Calculated properties

When Zn2Sn3O8 (C2/m) is calculated with r2SCANh, the theoretical least direct gap is 3.11 eV, the theoretical band gap with spin-orbit coupling is 2.96 eV, the density is 6.41 g/cm³ and the energy above competing phases is 88 meV/atom.

Measurements on Cd0.5Ca0.5O (alloy, Fm-3m) find an optical gap of 2.83 eV. When CaCdO2 (R-3m) is calculated with HSE06, the theoretical least direct gap is 3.92 eV.